Calculated properties

When LiGaSn2P4 (space group I-4) is calculated with HSE, the calculated bandgap energy is 1.66 eV.
We ran r²SCAN on Pd3B2 (space group Pmn21) and found that its V/N is 12.4 Å3/atom.
We ran r²SCAN on Ti2SiN4 (space group #62) and found that its V/N is 10.3 Å3/atom.
We ran HSE on ReSi18N30H11 (space group #1) and found that its calculated direct gap Eg^dir is 1.80 eV.
When FrMoO3F (space group #100) is calculated with HSE, the calculated direct gap Eg^dir is 3.03 eV.
When a (131) slab of barium iron iridium arsenide Ba2Fe3IrAs4 (space group #21) (treated as non-magnetic) is calculated with GGA-PBEsol, the E_surf is 1.11 J/m².
When Sr3ScInSb4 (space group P212121) is calculated with r²SCAN, the ΔHf is -1.03 eV/atom.
We ran r²SCAN on Cs7(CN)Br6 (space group #1) and found that its ΔHf is -1.69 eV/atom.
We ran r²SCAN on the copper mercury fluoride CuHgF8 (space group #2) and found that its density is 5.28 g/cm3, its energy above the lowest-energy combination of other phases is 124 meV atom⁻¹ and its E_coh is 2.22 eV/atom.
We ran r²SCAN+rVV10 on the hafnium molybdenum oxide Hf2MoO7 (space group #14) and found that its net magnetic moment μ is 0.00 μB/atom.
We ran r²SCAN+U on the manganese iron rhodium oxide MnFe3Rh4O12 (space group #187) and found that its ΔHf is -1.33 eV/atom.
When V2OS3 (space group #9) is calculated with r²SCAN+rVV10 (remark: the magnetic order is undecided), the net magnetic moment μ is 0.25 μB/atom.
When the strontium zirconium selenide Sr3ZrSe5 (space group #12) is calculated with r²SCAN, the V/N is 32.0 Å3/atom.
When the iron chromium molybdenum oxide Fe3CrMo2O12 (space group #2) is calculated with r²SCAN+U, the maximum magnetic moment on an individual atom is 3.89 μB, the magnetisation μ0M is 0.00 T and the ferromagnetic stabilization energy relative to the lowest competing magnetic order is -149 meV per magnetic atom.
When the tin arsenide Sn3As4 (space group #164) is calculated with r²SCAN+rVV10, the V/N is 27.7 Å3/atom.
We ran r²SCAN on the zinc nitride Zn2N (space group #166) and found that its V/N is 12.7 Å3/atom.
We ran r²SCAN+rVV10 on Ba2GeO3 (space group #14) and found that its density is 5.80 g/cm3, its energy above the lowest-energy combination of other phases is 1 meV atom⁻¹ and its E_coh is 5.44 eV/atom.
We ran r²SCAN+U on the indium chromium oxide In2CrO3 (space group #2) and found that its V/N is 14.5 Å3/atom.
When a (01-11) slab of lithium bismuth selenide LiBiSe2 (space group #156) is calculated with r²SCAN+rVV10, the E_surf is 0.43 J/m².
We ran r²SCAN+rVV10 on zinc telluride (space group #136) and found that its V/N is 29.6 Å3/atom. In the lab, ZnTe (F-43m) shows a volume of 28.22 Å³/atom (diffraction).
We ran r²SCAN on the nickel germanide NiGe6 (space group #166) and found that its ΔHf is -0.01 eV/atom.
When Cr6C (space group C2/m) is calculated with r²SCAN, the calculated bandgap energy is 0.00 eV.
We ran r²SCAN on the calcium gold bismuth fluoride CaAu3BiF2 (space group #11) and found that its V/N is 19.1 Å3/atom.
When NaCaCrVO4 (space group #10) is calculated with r²SCAN, the net magnetic moment μ is 0.00 μB/atom.